Computed values

When hexagonal Mg₂Ni is calculated with TPSS, the computed electronic band gap is 0.00 eV.

We ran DFT-PBE on molybdenum dibromide dioxide [Cc, #9] and found that its computed electronic band gap is 1.07 eV.

In the lab, BN (phase not stated) shows a band gap of 6.4 eV (300 K, indirect). We ran GW (G0W0@PBE) on w-boron nitride and found that its computed electronic band gap is 6.70 eV.

We ran GW (G0W0@PBE) on ZrHfO₄ [P4̄m2, #115] (+2% (001) biaxial strain, out-of-plane dimension fixed) and found that its computed electronic band gap is 5.47 eV.

When Ni₅Ga₂Al₃ [P4/mmm, #123] is calculated with DFT-PBE, the computed electronic band gap is 0.00 eV.

We ran DFT-PBEsol on YAl₅N₆ [P2/m, #10] and found that its computed electronic band gap is 1.83 eV.

We ran HSE06@PBE on In6PtGe2O9 [Fm-3m] (+1.5% biaxial strain in the (001) plane, other dimensions held) and found that its computed electronic band gap is 2.06 eV.

We ran HSEsol on Pb₂SnZr₃O₉ [P3̄m1, #164] and found that its computed electronic band gap is 3.18 eV.

We ran PBE+D3 on tricopper arsenide [Pm3̄m, #221] and found that its computed electronic band gap is 0.00 eV.

We ran DFT-PBEsol on EuGe2 [P6/mmm] (+3% biaxial strain in the (0001) plane) and found that its computed electronic band gap is 0.00 eV.

We ran DFT (LDA) on SnGe₂ [C2/m, #12] (+3% (001) biaxial strain, out-of-plane dimension fixed) and found that its computed electronic band gap is 0.00 eV.

When gadolinium chloride [P6₃/m, #176] is calculated with DFT-r2SCAN, the computed electronic band gap is 3.48 eV.

As measured, PbBr2 (Pnma) has a band gap of 4.23 eV (from exciton spectrum). When lead bromide [P4₂/mnm, #136] is calculated with HSE06@PBE, the computed electronic band gap is 3.17 eV.

In experiments on ScYO3 (phase not stated), the band gap is 5.8 eV (film, co-sputtered on Ge). When ScYO₃ [R3̄c, #167] is calculated with DFT-HSE06, the computed electronic band gap is 4.97 eV.

We ran GFN1-xTB (tight binding) on SnGeSi₈C₁₀ [Pm, #6] (+5.4% [001]/[010] shear strain) and found that its computed electronic band gap is 1.92 eV.

Experiment gives BaS (Fm-3m) a band gap of 3.78 eV. We ran DFT-HSE06 on rock-salt barium sulfide [Fm3̄m, #225] and found that its computed electronic band gap is 3.17 eV.

Experimentally, unstrained SnBr2 (Pnma) has a band gap of 3.4 eV (powder, 300 K, diffuse reflectance). We ran HSE06@PBE on tin(II) bromide [Pnma, #62] (ε_biax = -1.2% in the (001) plane) and found that its computed electronic band gap is 3.04 eV.

In the lab, BiSCl (Pnma) at ambient pressure shows a band gap of 1.89 eV (experimental value quoted from Springer Materials). We ran r2SCAN+D3(BJ) on demicheleite-(Cl) (bismuth sulfochloride) (pressure: 1.5 GPa) and found that its computed electronic band gap is 2.07 eV.

In experiments on unstrained MoB2 (hexagonal, P6/mmm), the band gap is 0 eV (metallic, no gap). We ran DFT (LDA) on alpha-molybdenum diboride (using the TaB₂ cell parameters) and found that its computed electronic band gap is 0.00 eV.

We ran HSE06@PBE on LiBaB₃S₆ [Cc, #9] (ε_biax = +1% in the (001) plane) and found that its computed electronic band gap is 3.91 eV.

We ran HSE06@PBE on KGaCl₂Br₂ [C2/m, #12] (using the TlGaCl₂Br₂ cell parameters) and found that its computed electronic band gap is 2.75 eV.

Experimentally, C (adamantine) has a band gap of 5.6 eV (300 K). We ran r2SCANh on lonsdaleite (C) [P63/mmc] and found that its computed electronic band gap is 4.25 eV.

When InGa2P3 [I-4m2] (+1.5% biaxial strain in the (110) plane) is calculated with DFT-PBEsol, the computed electronic band gap is 0.97 eV.

We ran r2SCAN+rVV10 on Si₂GeSn [Pmm2, #25] (ε_biax = -2.4% in the (001) plane) and found that its computed electronic band gap is 0.00 eV.